First-principles data

Crystal; Symmetry; Functional; Formation energy [eV per atom]; expt.
GaLiNb₂O₄; P6₃/mmc; DFT-HSE06; -2.20; -
Al₃Bi₂C₅NaZr₄; P6̄m2; DFT-r2SCAN; -0.60; -
Bh-ordered CoPt; -; DFT-r2SCAN; -0.05; CoPt (P4/mmm): formation enthalpy = -25 kJ/mol, or -0.13 eV/atom (thermochemical compilation)
Al₂CsLiZn₁₂; P6̄2m; r2SCAN+rVV10; -0.02; -
Cu2ZnSiS4; P-421m; DFT-r2SCAN; -0.66; -
B₄BeW₄; C2/m; DFT-r2SCAN; -0.35; -
MgO₁₆Si₂Ti₃V₂; P2₁/c; DFT-r2SCAN; -2.93; -
La₇N₃₂Nb₁₆; Cm; DFT-r2SCAN; -1.33; -
Sr4O3(O2); P4/mmm; DFT-r2SCAN; -2.65; -
CdCu₁₅LaO₆₄Sr₃₉; P1; r2SCAN+U; -2.32; -
HoPt; Cmcm; DFT-r2SCAN; -1.42; HoPt (Pnma): formation enthalpy = -243.5 kJ/mol (298 K, high temperature calorimetry)
CsCd₂F₅·2H₂O; Immm; r2SCAN+rVV10; -1.97; -
Br₂O₂SmY; Pmma; DFT-r2SCAN; -3.22; -
Al2Si34C35O; Pm; DFT-r2SCAN; -0.34; -
Ag₈Hf₁₆NiTe₇; P4mm; DFT-r2SCAN; -0.38; -
O₄Ru; I4̄3m; DFT-PBEsol; -0.68; O4Ru (phase not stated): formation enthalpy = -239 kJ/mol, or -0.495 eV/atom
NbO₁₆Sc₂Si₄Ta; P4̄m2; DFT-r2SCAN; -3.18; -
CrIn₂Te₄; C2; DFT-r2SCAN; -0.36; -
As₂IrLaNi; P4/nmm; DFT-r2SCAN; -0.91; -
Ca2PtO4; Pbam; DFT-r2SCAN; -2.21; -
antiperovskite Ba₃NPb; -; DFT-r2SCAN; -0.67; -
As₄Be₂SiSn; Pc; DFT-r2SCAN; -0.25; -
Ge₅N₈Sr₂; Pmn2₁; DFT-PBEsol; -0.46; -
GaSe; C2/m; vdW-DF-cx; -0.54; GaSe (phase not stated): formation enthalpy = -0.824 eV/atom (298 K)